1. RaPb4S5 (Immm): r2SCAN+rVV10 closest Pb–S contact distance 2.92 Å, closest Ra–S contact distance 3.05 Å
2. La$_{3}$MgNi$_{3}$ (#63): DFT (r2SCAN) L* 80, a* (CIELAB colour) -1, yellowness (b*) -1, chroma C* 2
3. C$_{12}$H$_{12}$NO$_{2}$P (#4): r2SCAN+rVV10 closest H–O contact distance 0.98 Å, closest H–N contact distance 1.03 Å, closest C–H contact distance 1.08 Å, closest C–C contact distance 1.39 Å, closest P–O contact distance 1.50 Å
4. TaGaAl (#63): DFT (r2SCAN) PDOS(E$_{F}$) of tantalum 5d orbitals per eV per atom of Ta 0.57, PDOS(E$_{F}$) of gallium 4s orbitals per eV per atom of Ga 0.014, PDOS(E$_{F}$) of gallium 4p orbitals per eV per atom of Ga 0.082, PDOS(E$_{F}$) of aluminum 3p orbitals per eV per atom of Al 0.12
5. PrAg2Ge2 (#139): DFT (r2SCAN) average volume per atom 21 A^3/atom
6. Ag$_{2}$CrO$_{4}$ (#70): hybrid DFT (HSE06) calculated E$_{g}$^dir 1.66 eV, calculated band gap including spin-orbit coupling 1.65 eV; vs experimental value: Ag2CrO4 (Pnma): band gap 1.75 eV (powder)
7. ZrSb(PO$_{4}$)$_{3}$ (#161): DFT (r2SCAN) bulk modulus 78.5 GPa
8. Cu$_{2}$NiO$_{4}$ (#43): r2SCAN+U n(Cu 3d) per atom summed over filled states 9.1, band center ε_3d − E$_{VBM}$ of occupied Cu states -4.20 eV, n(Ni 3d) per atom summed over filled states 8.1, band center ε_3d − E$_{VBM}$ of occupied Ni states -2.96 eV, n(O 2p) per atom summed over filled states 5.0, band center ε_2p − E$_{VBM}$ of occupied O states -3.14 eV
9. rhombohedral acetamide (C$_{2}$H$_{5}$NO): r2SCAN+rVV10 shifted to the HSE06 gap long-wavelength refractive index 1.54, electronic contribution to the dielectric constant 2.38, real part of the complex refractive index at 589 nm 1.56, Δn (long-wavelength limit) 0.076, Δn at 589 nm 0.080, Abbe's number 56
10. ErW(CN)8·4H2O (P4/nmm): r2SCAN+rVV10 ⟨q$_{Bader}$⟩(Er) 2.33 e, ⟨q$_{Bader}$⟩(W) 2.28 e, ⟨q$_{Bader}$⟩(C) 0.82 e, ⟨q$_{Bader}$⟩(O) -1.26 e, ⟨q$_{Bader}$⟩(N) -1.40 e, ⟨q$_{Bader}$⟩(H) 0.64 e
11. Na$_{3}$GeTe$_{3}$ (#14): hybrid DFT (HSE06) calculated E$_{g}$^dir 2.06 eV, calculated band gap including spin-orbit coupling 1.99 eV, calculated smallest same-k valence-to-conduction gap with SOC 2.00 eV
12. Zn2BeCl6 (C2/c): r2SCAN+rVV10 m$_{e}$* at 18° from [101] 0.50 mₑ, effective electron mass m*$_{e}$ (⊥ to that direction) 0.53 mₑ
13. Sr3CrSn2O9 (C2/m): hybrid DFT (HSE06) calculated E$_{g}$^dir 2.41 eV, calculated band gap including spin-orbit coupling 2.38 eV
14. Mg$_{3}$Zn$_{9}$Al$_{2}$ (#71): DFT (r2SCAN) hyperbolic spectral bandwidth Δ(ħω) 0.00 eV, average interband ε₂ between 800 and 2500 nm 64
15. KCuCdS2 (P2/c): r2SCAN+rVV10 shifted to the HSE06 gap long-wavelength refractive index 2.16, electronic contribution to the dielectric constant 4.66, real part of the complex refractive index at 589 nm 2.26, Δn (long-wavelength limit) 0.050, Δn at 589 nm 0.069, Abbe's number 16
16. HfCuSn (#186): DFT (r2SCAN) absorption cross section per particle volume (C$_{abs}$/V) for a small sphere immersed in water, 400 to 700 nm 12 μm²/μm³, absorption cross section per particle volume (C$_{abs}$/V) for a small sphere immersed in water, 700 to 1350 nm 4.4 μm²/μm³